[r²SCAN] Ag2ZnSnS2Se2 (Fmm2): ΔE_f = -0.45 eV per atom
[r²SCAN] V3Mn2Fe (P4/mmm) (remark: doubtful): elastic constant C13 = 43.32 GPa, elastic constant C33 = 228.5 GPa, elastic constant C44 = 93.30 GPa, highest spin magnetic moment among all atomic sites = 2.857 μ_B, ν_VRH = 0.162, polycrystalline longitudinal elastic wave velocity v_l = 5.752 km s⁻¹
[r²SCAN] MgTa2O6 (C2/m): average volume per atom = 12.4 Å3/atom; vs experiment: MgTa2O6 (P42/mnm): volume = 11.38 Å³/atom (diffraction)
[PET-MAD-S 1.6 (machine-learned potential)] Pt5Zn3 (R-3m) (remark: without LO-TO splitting): maximum zone-center phonon frequency (no LO-TO splitting) = 216 cm⁻¹
[r²SCAN] Hf8Rh2AgAu (I4/mmm), -3% biaxial strain in the (110) plane: a = 4.577 Å, cell parameter along the c axis = 21.72 Å, density = 14.17 g/cm3, average nearest-neighbor distance = 2.868 Å, minimum distance from Ag to its nearest neighbors = 2.938 Å, d_max from Ag to its first coordination shell = 3.333 Å
[TASK] RbCsI2Se6 (Pm) (remark: doubtful): orientationally averaged effective hole mass (harmonic average) = 1.312 m_0
[r²SCAN] LaYS2 (R-3m): average volume per atom = 23.2 Å3/atom
[LDA] Al2AsP (P-4m2): average volume per atom = 21.1 Å3/atom
[PET-OMAD-S (machine-learned potential)] AgAlSiSe4 (I-4), -2% uniaxial deformation along [001]: average volume per atom = 23.6 Å3/atom
[WC] Al2ZnSnN4 (Pm) (remark: doubtful: it includes the strain energy of another functional's geometry): ΔE_f = -0.69 eV per atom
[r²SCAN] Ag2HgGeTe4 (I-42m), +1.5% biaxial strain in the (100) plane: average volume per atom = 32.6 Å3/atom
[HSE] Mg2Y3Li (P4/mmm): near-Fermi-level density of states (DOS, window half-width ≈ 0.2 eV) = 0.979 states/eV per atom
[r²SCAN] silver indium telluride (P-4m2): computed E_gap = 0.23 eV; vs experiment: AgInTe2 (I-42d): band gap = 1.0 eV
[r²SCAN] Co2RuSi2 (I4/mmm), +2% biaxial strain in the (001) plane: lattice strain Δd/d_0 of the (001) planes = -2.233 %
[GGA-PBEsol] BaSr3Cl4F4 (I4mm) (remark: without LO-TO splitting): maximum zone-center phonon frequency (no LO-TO splitting) = 265 cm⁻¹
[TM] TaNb2Cr2Mo (Cmmm), -2.4% biaxial strain in the (010) plane: near-Fermi-level density of states (DOS, window half-width ≈ 0.2 eV) = 0.768 states/eV per atom, E_strained − E_unstrained = 21.88 meV atom⁻¹, ⟨σ_∥⟩ (tension positive) = -9.846 GPa
[HSE] ilmenite-type sodium manganese trichloride, +3% (11-20) biaxial strain, out-of-plane dimension fixed (remark: without LO-TO splitting): maximum zone-center phonon frequency (no LO-TO splitting) = 223 cm⁻¹
[HSE12s] Na3HgF6 (R3), at 16 GPa (remark: doubtful: a missing or small moment may come from starting with too little spin, or none): computed E_gap = 0.00 eV
[HISS+SOC] Pd6GeSi2 (P-6): computed E_gap = 0.00 eV
[LDA] PtNO2F6 (Cmmm): total magnetic moment per atom = 0.10 Bohr magnetons per atom
[WC] AgCu5 (P4/mmm): ΔE_f = 0.05 eV per atom
[HSE] Ba2PdAuP2 (P-6m2), under an applied pressure of 2 GPa (remark: doubtful: the average over energy may be far from the value at the Fermi level itself, and can even change the other way): near-Fermi-level density of states (DOS, window half-width ≈ 0.2 eV) = 0.168 states/eV per atom
[vdW-DF2] Pt2Pd2Ag (C2/m): computed E_gap = 0.00 eV
[HSE] R-niobium pentoxide, -1% uniaxial deformation along [010]: computed E_gap = 3.77 eV; vs experiment: unstrained Nb2O5 (amorphous): band gap = 3.4 eV